Computed values

optB88-vdW predicts that half-Heusler ScPtSb has a computed lowest direct bandgap of 0.568 eV. PBEsol predicts that S2 Si1 (P3221) has a static dielectric constant of 9.3. In experiments on unstrained ScVO4 (I41/amd), the optical gap is 3.49 eV (77 K, lowest band of the luminescence excitation spectrum). DD-r2SCANH gives scheelite-type ScVO4 (I41/a) (+1.5% biaxial strain in the (001) plane) a computed lowest direct bandgap of 4.347 eV. As measured, Ba2ZrO4 (I4/mmm) has a volume of 17.16 Å³/atom (diffraction). r2SCAN+D3(BJ) gives K2NiF4-type Ba2ZrO4 a mean atomic volume of 16.8 Å³/atom. PBEsol predicts that Ni2 Pt3 Ru1 (P3m1) has a DOS near EF (about ±0.2 eV) of 1.654 states/eV per atom, an electron spin polarization in an energy window around EF of -40.43 %, a G_Hill of 78.44 GPa, a Hill-averaged Young's modulus of 214.3 GPa, a C11 of 423.0 GPa and a C12 of 200.6 GPa. LDA predicts that Al1 P1 (P42/mnm) has a mean atomic volume of 21.0 Å³/atom. PBEsol predicts that La4Cu3Ge (Pmm2) (+2.4% biaxial strain in the (001) plane) has a mean atomic volume of 24.3 Å³/atom. HSE06+D3(BJ) gives 3R-NbSe2 a lowest zone-center optical phonon frequency (negative if imaginary) of 145.7 cm^-1. PET-OMat-S (machine-learned potential) predicts that Co2 Ga1 Nb2 Sb1 (I-42d) has a G_Hill of 78.17 GPa, a Hill-averaged Young's modulus of 202.2 GPa, a C11 of 291.6 GPa, a C12 of 101.5 GPa, a C13 of 99.06 GPa and a C33 of 284.8 GPa. r²SCAN gives ZrMnCoGe (F-43m) a theoretical density of 8.533 g/cm^3, a nearest-neighbor distance averaged over all atoms of 2.599 Å, a cell parameter a of 6.002 Å and a mean bond length between the Zr site and its 8 nearest neighbours of 2.599 Å. HSE12s gives Ba1 Ga1 Pt1 Sn2 (Fmm2) a DOS near EF (about ±0.4 eV) of 0.306 states/eV per atom. PBEsol predicts that Ag1 Au2 In3 (P-4m2) has an electrical resistivity at 300 K of 10.3 μΩ·cm. r²SCAN predicts that O1 Sc2 Y2 (P4/mmm) has an E_f of -1.24 eV/atom. AM05 predicts that Co1 W2 (I4/mcm) has a mean atomic volume of 13.8 Å³/atom. r²SCAN gives C1 V2 (P-3m1) a phonon-limited in-plane resistivity ρab at 300 K of 24.73 μΩ·cm, a phonon contribution to the c-axis resistivity at 300 K of 20.37 μΩ·cm, an electron-phonon coupling strength λ of 0.171 and an electron mean free path at 300 K of 11.00 nm. HSE06 gives Bi1 Cs1 F6 K2 (R3) (on the lattice of CsRb2BiF6) a computed band-gap energy of 6.17 eV. LDA gives As3 S1 Sc1 Y3 (Amm2) a computed band-gap energy of 0.00 eV. r²SCAN gives Cs4 Mo1 O4 S4 W1 (C2) an E_f of -1.80 eV/atom. In experiments on Ba2SnO4 (I4/mmm), the density is 6.4 g/cm³ (nanostructure, experimental, nanocrystalline powder, hydrostatic in toluene). In experiments on unstrained Ba2SnO4 (I4/mmm), a = 4.146, c = 13.29 Å (powder X-ray diffraction). r²SCAN predicts that Ruddlesden-Popper Ba2SnO4 (I4/mmm) (+1.5% uniaxial strain along [100]) has a c-axis lattice parameter of 13.26 Å, a theoretical density of 6.534 g/cm^3, a nearest-neighbor distance averaged over all atoms of 2.234 Å, a shortest Sn nearest-neighbour distance of 2.065 Å, a distance from tin to the furthest atom in its first coordination sphere of 2.112 Å and a mean strain normal to the load axis of -0.341 %. r²SCAN predicts that Al1 Ga3 N2 Sb2 (R3m) has a theoretical density of 5.776 g/cm^3, a nearest-neighbor distance averaged over all atoms of 2.253 Å, a cell parameter a of 3.156 Å, a c-axis lattice parameter of 50.74 Å and a mean bond length between the N site and its 4 nearest neighbours of 1.939 Å. PBEsol gives WAlO4 (Cmmm) (-1.5% uniaxial strain along [001]) a lowest zone-center optical phonon frequency (negative if imaginary) of 146.6 cm^-1. r²SCAN gives V4SnB2Se (P-6m2) an E_f of -0.46 eV/atom. PBEsol predicts that S1 Sc2 Se1 (R-3m) has a computed band-gap energy of 0.00 eV. PET-OMAD-S (machine-learned potential) predicts that Al2 Ga1 Sb3 (P3m1) has an E_f of -0.12 eV/atom.